Calculated properties

According to r2SCAN, harmonic, LiOH in I41/acd has a minimum optical phonon frequency at q = 0 (r2SCAN, imaginary given as negative) of 144 cm⁻¹, a highest zone-centre mode frequency from r²SCAN, neglecting LO–TO splitting of 3709 cm⁻¹, a lowest cell-doubling phonon frequency (r2SCAN, negative if imaginary) of 106 cm⁻¹, a largest imaginary phonon frequency (r2SCAN, given as negative, 0 if none) of 0 cm⁻¹, a maximum phonon frequency (r2SCAN) of 3709 cm⁻¹ and an average phonon frequency (r2SCAN) of 812 cm⁻¹. When LiOH (P4/nmm) is measured, the highest zone-centre phonon is 3678 cm⁻¹ (powder, infrared absorption). At the r2SCAN, harmonic level, KNa2B3O6 in C2/c shows a minimum optical phonon frequency at q = 0 (r2SCAN, imaginary given as negative) of 72 cm⁻¹, a highest zone-centre mode frequency from r²SCAN, neglecting LO–TO splitting of 1565 cm⁻¹, a lowest cell-doubling phonon frequency (r2SCAN, negative if imaginary) of 20 cm⁻¹, a largest imaginary phonon frequency (r2SCAN, given as negative, 0 if none) of 0 cm⁻¹, a maximum phonon frequency (r2SCAN) of 1570 cm⁻¹ and an average phonon frequency (r2SCAN) of 517 cm⁻¹. According to r2SCAN+rVV10, harmonic, Tb$_5$O$_4$I$_3$Cl$_4$ in P3, trigonal has a minimum optical phonon frequency at q = 0 (r2SCAN, imaginary given as negative) of 5 cm⁻¹, a highest zone-centre mode frequency from r²SCAN, neglecting LO–TO splitting of 550 cm⁻¹, a lowest cell-doubling phonon frequency (r2SCAN, negative if imaginary) of 3 cm⁻¹, a largest imaginary phonon frequency (r2SCAN, given as negative, 0 if none) of 0 cm⁻¹, a maximum phonon frequency (r2SCAN) of 567 cm⁻¹ and an average phonon frequency (r2SCAN) of 211 cm⁻¹. According to r2SCAN, harmonic, TaVO$_5$ in Cmcm, orthorhombic has a minimum optical phonon frequency at q = 0 (r2SCAN, imaginary given as negative) of 22 cm⁻¹, a highest zone-centre mode frequency from r²SCAN, neglecting LO–TO splitting of 1063 cm⁻¹, a lowest cell-doubling phonon frequency (r2SCAN, negative if imaginary) of -11 cm⁻¹ and a maximum phonon frequency (r2SCAN) of 1071 cm⁻¹. At the r2SCAN, harmonic level, CsCdP in P6$_3$/mmc, hexagonal shows a minimum optical phonon frequency at q = 0 (r2SCAN, imaginary given as negative) of 42 cm⁻¹, a highest zone-centre mode frequency from r²SCAN, neglecting LO–TO splitting of 262 cm⁻¹, a lowest cell-doubling phonon frequency (r2SCAN, negative if imaginary) of 24 cm⁻¹, a largest imaginary phonon frequency (r2SCAN, given as negative, 0 if none) of 0 cm⁻¹, a highest phonon frequency calculated with r²SCAN of 317 cm⁻¹ and an average phonon frequency (r2SCAN) of 121 cm⁻¹. At the r2SCAN+rVV10, harmonic level, Li$_6$HgBi in R-3m, rhombohedral shows a minimum optical phonon frequency at q = 0 (r2SCAN, imaginary given as negative) of 49 cm⁻¹, a highest zone-centre mode frequency from r²SCAN, neglecting LO–TO splitting of 364 cm⁻¹, a lowest cell-doubling phonon frequency (r2SCAN, negative if imaginary) of 34 cm⁻¹, a largest imaginary phonon frequency (r2SCAN, given as negative, 0 if none) of 0 cm⁻¹, a maximum phonon frequency (r2SCAN) of 394 cm⁻¹ and an average phonon frequency (r2SCAN) of 221 cm⁻¹. According to r2SCAN+rVV10, harmonic, CsBaI$_3$ in P4/nmm, tetragonal has a minimum optical phonon frequency at q = 0 (r2SCAN, imaginary given as negative) of 25 cm⁻¹, a highest zone-centre mode frequency from r²SCAN, neglecting LO–TO splitting of 103 cm⁻¹, a lowest cell-doubling phonon frequency (r2SCAN, negative if imaginary) of 12 cm⁻¹, a largest imaginary phonon frequency (r2SCAN, given as negative, 0 if none) of 0 cm⁻¹, a maximum phonon frequency (r2SCAN) of 112 cm⁻¹ and an average phonon frequency (r2SCAN) of 63 cm⁻¹. At the r2SCAN, harmonic level, CsRb2Ag3Sb2 in R3m (element: Rb) shows a minimum optical phonon frequency at q = 0 (r2SCAN, imaginary given as negative) of 33 cm⁻¹, a highest zone-centre mode frequency from r²SCAN, neglecting LO–TO splitting of 195 cm⁻¹, a lowest cell-doubling phonon frequency (r2SCAN, negative if imaginary) of 17 cm⁻¹, a largest imaginary phonon frequency (r2SCAN, given as negative, 0 if none) of 0 cm⁻¹, a maximum phonon frequency (r2SCAN) of 200 cm⁻¹ and an average phonon frequency (r2SCAN) of 75 cm⁻¹. At the r2SCAN+rVV10, harmonic level, B1 yttrium monotelluride (at: X) shows a minimum optical phonon frequency at q = 0 (r2SCAN, imaginary given as negative) of 174 cm⁻¹, a highest zone-centre mode frequency from r²SCAN, neglecting LO–TO splitting of 174 cm⁻¹, a lowest cell-doubling phonon frequency (r2SCAN, negative if imaginary) of 10 cm⁻¹, a largest imaginary phonon frequency (r2SCAN, given as negative, 0 if none) of 0 cm⁻¹, a maximum phonon frequency (r2SCAN) of 176 cm⁻¹ and an average phonon frequency (r2SCAN) of 110 cm⁻¹. According to r2SCAN, harmonic, VNiB$_3$ in Cmcm, orthorhombic (element: Ni) has a minimum optical phonon frequency at q = 0 (r2SCAN, imaginary given as negative) of 155 cm⁻¹, a highest zone-centre mode frequency from r²SCAN, neglecting LO–TO splitting of 942 cm⁻¹, a lowest cell-doubling phonon frequency (r2SCAN, negative if imaginary) of 86 cm⁻¹, a largest imaginary phonon frequency (r2SCAN, given as negative, 0 if none) of 0 cm⁻¹, a maximum phonon frequency (r2SCAN) of 952 cm⁻¹ and an average phonon frequency (r2SCAN) of 482 cm⁻¹. According to r2SCAN+rVV10, harmonic, RbAg$_2$TaSe$_4$ in Ama2, orthorhombic (element: Rb) has a minimum optical phonon frequency at q = 0 (r2SCAN, imaginary given as negative) of 23 cm⁻¹, a highest zone-centre mode frequency from r²SCAN, neglecting LO–TO splitting of 280 cm⁻¹, a lowest cell-doubling phonon frequency (r2SCAN, negative if imaginary) of -18 cm⁻¹, a largest imaginary phonon frequency (r2SCAN, given as negative, 0 if none) of -18 cm⁻¹ and a maximum phonon frequency (r2SCAN) of 285 cm⁻¹. At the r2SCAN, harmonic level, xenotime yttrium(III) phosphate in I4$_1$/amd, tetragonal shows a minimum optical phonon frequency at q = 0 (r2SCAN, imaginary given as negative) of 116 cm⁻¹, a highest zone-centre mode frequency from r²SCAN, neglecting LO–TO splitting of 1057 cm⁻¹, a lowest cell-doubling phonon frequency (r2SCAN, negative if imaginary) of 71 cm⁻¹, a largest imaginary phonon frequency (r2SCAN, given as negative, 0 if none) of 0 cm⁻¹, a maximum phonon frequency (r2SCAN) of 1184 cm⁻¹ and an average phonon frequency (r2SCAN) of 485 cm⁻¹. Experimentally, it has a highest zone-centre phonon of 1058 cm⁻¹ (Raman). At the r2SCAN, harmonic level, AgCdBr$_3$ in R3c, rhombohedral (element: Ag) shows a minimum optical phonon frequency at q = 0 (r2SCAN, imaginary given as negative) of 34 cm⁻¹, a highest zone-centre mode frequency from r²SCAN, neglecting LO–TO splitting of 165 cm⁻¹, a lowest cell-doubling phonon frequency (r2SCAN, negative if imaginary) of 25 cm⁻¹, a largest imaginary phonon frequency (r2SCAN, given as negative, 0 if none) of 0 cm⁻¹, a maximum phonon frequency (r2SCAN) of 171 cm⁻¹ and an average phonon frequency (r2SCAN) of 88 cm⁻¹. At the r2SCAN, harmonic level, CsRb$_2$Ag$_3$Bi$_2$ in R3m, rhombohedral (element: Rb) shows a minimum optical phonon frequency at q = 0 (r2SCAN, imaginary given as negative) of 23 cm⁻¹, a highest zone-centre mode frequency from r²SCAN, neglecting LO–TO splitting of 169 cm⁻¹, a lowest cell-doubling phonon frequency (r2SCAN, negative if imaginary) of 14 cm⁻¹, a largest imaginary phonon frequency (r2SCAN, given as negative, 0 if none) of 0 cm⁻¹, a maximum phonon frequency (r2SCAN) of 173 cm⁻¹ and an average phonon frequency (r2SCAN) of 66 cm⁻¹. At the r2SCAN, harmonic level, RbSr$_3$BiO$_6$ in R-3c, rhombohedral (element: Sr) shows a minimum optical phonon frequency at q = 0 (r2SCAN, imaginary given as negative) of 38 cm⁻¹, a highest zone-centre mode frequency from r²SCAN, neglecting LO–TO splitting of 533 cm⁻¹, a lowest cell-doubling phonon frequency (r2SCAN, negative if imaginary) of 31 cm⁻¹, a largest imaginary phonon frequency (r2SCAN, given as negative, 0 if none) of 0 cm⁻¹, a maximum phonon frequency (r2SCAN) of 533 cm⁻¹ and an average phonon frequency (r2SCAN) of 246 cm⁻¹. According to r2SCAN, harmonic, LaRhIn$_2$ in Cmcm, orthorhombic has a minimum optical phonon frequency at q = 0 (r2SCAN, imaginary given as negative) of 74 cm⁻¹, a highest zone-centre mode frequency from r²SCAN, neglecting LO–TO splitting of 157 cm⁻¹, a lowest cell-doubling phonon frequency (r2SCAN, negative if imaginary) of -10 cm⁻¹, a largest imaginary phonon frequency (r2SCAN, given as negative, 0 if none) of -10 cm⁻¹ and a maximum phonon frequency (r2SCAN) of 167 cm⁻¹. At the r2SCAN+rVV10, harmonic level, CsNaTe in P4/nmm, tetragonal (element: Na) shows a minimum optical phonon frequency at q = 0 (r2SCAN, imaginary given as negative) of 44 cm⁻¹, a highest zone-centre mode frequency from r²SCAN, neglecting LO–TO splitting of 175 cm⁻¹, a lowest cell-doubling phonon frequency (r2SCAN, negative if imaginary) of 15 cm⁻¹, a largest imaginary phonon frequency (r2SCAN, given as negative, 0 if none) of 0 cm⁻¹, a maximum phonon frequency (r2SCAN) of 188 cm⁻¹ and an average phonon frequency (r2SCAN) of 92 cm⁻¹. At the r2SCAN, harmonic level, YAgS2 in R-3m shows a minimum optical phonon frequency at q = 0 (r2SCAN, imaginary given as negative) of 40 cm⁻¹, a highest zone-centre mode frequency from r²SCAN, neglecting LO–TO splitting of 277 cm⁻¹, a lowest cell-doubling phonon frequency (r2SCAN, negative if imaginary) of 20 cm⁻¹, a largest imaginary phonon frequency (r2SCAN, given as negative, 0 if none) of 0 cm⁻¹, a maximum phonon frequency (r2SCAN) of 309 cm⁻¹ and an average phonon frequency (r2SCAN) of 152 cm⁻¹. At the r2SCAN+rVV10, harmonic level, NaLiCl$_2$ in P4/mmm, tetragonal shows a minimum optical phonon frequency at q = 0 (r2SCAN, imaginary given as negative) of 76 cm⁻¹, a highest zone-centre mode frequency from r²SCAN, neglecting LO–TO splitting of 255 cm⁻¹, a lowest cell-doubling phonon frequency (r2SCAN, negative if imaginary) of 49 cm⁻¹, a largest imaginary phonon frequency (r2SCAN, given as negative, 0 if none) of 0 cm⁻¹, a maximum phonon frequency (r2SCAN) of 331 cm⁻¹ and an average phonon frequency (r2SCAN) of 163 cm⁻¹. According to r2SCAN, harmonic, YRh$_2$Zn$_3$ in Pma2, orthorhombic (element: Y) has a minimum optical phonon frequency at q = 0 (r2SCAN, imaginary given as negative) of 39 cm⁻¹, a highest zone-centre mode frequency from r²SCAN, neglecting LO–TO splitting of 274 cm⁻¹, a lowest cell-doubling phonon frequency (r2SCAN, negative if imaginary) of 26 cm⁻¹, a largest imaginary phonon frequency (r2SCAN, given as negative, 0 if none) of 0 cm⁻¹, a maximum phonon frequency (r2SCAN) of 301 cm⁻¹ and an average phonon frequency (r2SCAN) of 149 cm⁻¹. According to r2SCAN, harmonic, CaZnNF in R-3m (element: Zn) has a minimum optical phonon frequency at q = 0 (r2SCAN, imaginary given as negative) of 126 cm⁻¹, a highest zone-centre mode frequency from r²SCAN, neglecting LO–TO splitting of 491 cm⁻¹, a lowest cell-doubling phonon frequency (r2SCAN, negative if imaginary) of 59 cm⁻¹, a largest imaginary phonon frequency (r2SCAN, given as negative, 0 if none) of 0 cm⁻¹, a maximum phonon frequency (r2SCAN) of 541 cm⁻¹ and an average phonon frequency (r2SCAN) of 276 cm⁻¹. At the r2SCAN, harmonic level, Rb$_2$SrBeI$_6$ in Cmc2$_1$, orthorhombic shows a minimum optical phonon frequency at q = 0 (r2SCAN, imaginary given as negative) of 17 cm⁻¹, a highest zone-centre mode frequency from r²SCAN, neglecting LO–TO splitting of 450 cm⁻¹, a lowest cell-doubling phonon frequency (r2SCAN, negative if imaginary) of 14 cm⁻¹, a largest imaginary phonon frequency (r2SCAN, given as negative, 0 if none) of 0 cm⁻¹, a maximum phonon frequency (r2SCAN) of 457 cm⁻¹ and an average phonon frequency (r2SCAN) of 100 cm⁻¹. According to r2SCAN+rVV10, harmonic, AlI$_2$Br in C2/m, monoclinic has a minimum optical phonon frequency at q = 0 (r2SCAN, imaginary given as negative) of 23 cm⁻¹, a highest zone-centre mode frequency from r²SCAN, neglecting LO–TO splitting of 412 cm⁻¹, a lowest cell-doubling phonon frequency (r2SCAN, negative if imaginary) of 16 cm⁻¹, a largest imaginary phonon frequency (r2SCAN, given as negative, 0 if none) of 0 cm⁻¹, a maximum phonon frequency (r2SCAN) of 441 cm⁻¹ and an average phonon frequency (r2SCAN) of 138 cm⁻¹. According to harmonic phonons (r2SCAN, with PBEsol's Born charges), KCu2F5 in Cmmm has a minimum optical phonon frequency at q = 0 (r2SCAN, imaginary given as negative) of 88 cm⁻¹, a highest zone-centre mode frequency from r²SCAN, neglecting LO–TO splitting of 535 cm⁻¹, a lowest cell-doubling phonon frequency (r2SCAN, negative if imaginary) of 41 cm⁻¹, a largest imaginary phonon frequency (r2SCAN, given as negative, 0 if none) of 0 cm⁻¹, a maximum phonon frequency (r2SCAN) of 573 cm⁻¹ and an average phonon frequency (r2SCAN) of 234 cm⁻¹.